Simulation summary

AuW7Se16 (Cm) was studied in r2SCAN+rVV10, where its ρ_calc equals 8.93 g/cm3, its energy above the lowest-energy combination of other phases equals 134 meV atom⁻¹, its atomization energy per atom equals 4.82 eV per atom and its density of states at the Fermi energy equals 0.16 per eV per atom.
Within r2SCAN meta-GGA, alpha-ThSi2-type LaSi2 is found to have a ρ_calc of 4.94 g/cm3, an energy above the lowest-energy combination of other phases of -13 meV atom⁻¹, an atomization energy per atom of 5.13 eV per atom and a density of states at the Fermi energy of 0.44 per eV per atom. Experiment gives LaSi2 (I41/amd) a density of 5 g/cm³ (tetragonal, ThSi2 type).
defect chalcopyrite HgIn2Se4 was studied in r2SCAN+rVV10, where its G-modulus equals 16 GPa and its Young's modulus E equals 41 GPa.
In8As7PS32 (I-4) was studied in HSEsol, where its volume equals 25.2 Å^3/atom.
Within r2SCAN meta-GGA, TaFeB(11-21) surface (P-62m) is found to have an adsorption energy E_ads of H at the r2SCAN level of -1.128 eV.
Within r2SCAN+U, Ba8PbNi7F32 (P1) is found to have a ρ_calc of 5.28 g/cm3 and an energy above the lowest-energy combination of other phases of 28 meV atom⁻¹.
ZnSnAsP (I2_12_12_1) was studied in r2SCAN+rVV10, where its heat of formation equals -0.25 eV per atom.
Al3Ti9N6H (P-31m) (NM calculation) was studied in r2SCAN meta-GGA, where its heat of formation equals -1.43 eV per atom.
clinopyroxene CaMgGe2O6 was studied in HSE06 with spin-orbit coupling where it matters, over all directions, where its electron effective mass m* equals 0.41 mₑ.
Ba2SrSeO6 (Fm-3m) was studied in r2SCAN meta-GGA, where its ε_elec from r2SCAN equals 3.82.
Nb2PtAl3 (P6_3/mmc) was studied in r2SCAN meta-GGA, where its heat of formation equals -0.78 eV per atom.
Within r2SCAN meta-GGA, the (101) surface of LaNi3Ge2 (Imma) is found to have a r2SCAN energy change on adsorption of H2 without dissociation of -0.16 eV.
Within r2SCAN meta-GGA, Ti2Nb2C3 (C2/m) is found to have a G-modulus of 135 GPa and a Young's modulus E of 336 GPa.
Within r2SCAN+rVV10, KYbSe2 (R-3m) is found to have a heat of formation of -1.83 eV per atom.
ZnGaPS (Pmm2) was studied in HSE06+D3, where its volume equals 19.6 Å^3/atom.
Within DFT (PBEsol), the (21-30) surface of ScHf (P-6m2) is found to have a surface formation energy of 1.72 J/m2.
Within r2SCAN+rVV10, Y3InO6 (Ia-3) is found to have a ρ_calc of 5.51 g/cm3, an energy above the lowest-energy combination of other phases of 31 meV atom⁻¹ and an atomization energy per atom of 6.66 eV per atom.
The (100) surface of Ti4VSiSb2 (I4/mcm) (slab: large) was studied in learned potential, on a structure that it relaxed and DFT didn't, where its H adsorption energy from a machine-learned potential (geometry optimized with that potential, not DFT) equals -1.06 eV.
Within r2SCAN+rVV10, Ba3Pb2S7 (P2_1/c) is found to have a compression modulus of 33 GPa.
Within the study of doping limits (r2SCAN, against HSE06's band edges), Sr2SiO4 (Pnma) is found to have a p-type dopability limit above the valence band edge of 0.50 eV and an E_C − E_F at the n-type doping limit of -0.28 eV.
ThFe2Ge2 (I4/mmm) was studied in r2SCAN meta-GGA, where its magnetic moment per atom equals 0.00 μB per atom.
CaGa2O4 (P21/c) (pH: 7) was studied in a Pourbaix diagram (r2SCAN, with tabulated energies of ions and oxides), where its aqueous decomposition free energy ΔG_pbx at 1.23 V and pH 7 equals 0.16 eV per atom, its fraction of non-O, non-H atoms dissolved or released as gas at pH 7 and 1.23 V equals 33 % and its Pilling–Bedworth ratio for the O-containing solids formed at pH 7 and 1.23 V equals 0.6.
Within r2SCAN+rVV10, Sr2Bi2Se5 (P-3m1) is found to have a heat of formation of -1.27 eV per atom.
Within r2SCAN meta-GGA, the (100) surface of Y3BBr3 (I4132) is found to have a r2SCAN energy change on adsorption of H2 without dissociation of -0.23 eV.
Ruddlesden–Popper Sr4V3O10 was studied in r2SCAN meta-GGA, where its ρ_calc equals 5.37 g/cm3, its atomization energy per atom equals 5.96 eV per atom and its density of states at the Fermi energy equals 0.213 per eV per atom.
Within r2SCAN meta-GGA, SmBi3O6 (Pa-3) is found to have a volume of 17.6 Å^3/atom.
Within RPA on RPBE's orbitals, for r2SCAN+rVV10's lowest face, NaBiTe2 (R-3m) is found to have a RPA surface energy of 0.32 J/m2.
Within r2SCAN+rVV10, HfNb3Ga2C2 (P3m1) is found to have a compression modulus of 184 GPa.
Ag3SbO4 (P4_122) was studied in r2SCAN meta-GGA, where its ρ_calc equals 7.58 g/cm3, its energy above the lowest-energy combination of other phases equals 6 meV atom⁻¹ and its atomization energy per atom equals 3.59 eV per atom.
The (010) surface of CuCdVO4 (Cmcm) was studied in r2SCAN meta-GGA, where its energy of adsorption of H2O at a metal or metalloid ion site equals -0.86 eV, its energy of adsorption of NH3 at a metal or metalloid ion site equals -1.00 eV and its relative energy of adsorption ΔE_ad(H2O) − ΔE_ad(NH3) at a surface metal or metalloid ion equals 0.14 eV.
Cu as a dilute alloying solute in D03 TaW3 was studied in r2SCAN meta-GGA, where its enthalpy of solution of Cu equals 1.69 eV, its enthalpy of dissolution per Cu atom at saturation equals 1.69 eV, its relaxation volume of the Cu solute equals -2.4 Å³ and its ΔH_sol(saturation) − ΔH_sol(elemental reference) equals 0.00 eV.
Lu2RuSn2 (C2/m) was studied in r2SCAN meta-GGA, where its compression modulus equals 91 GPa.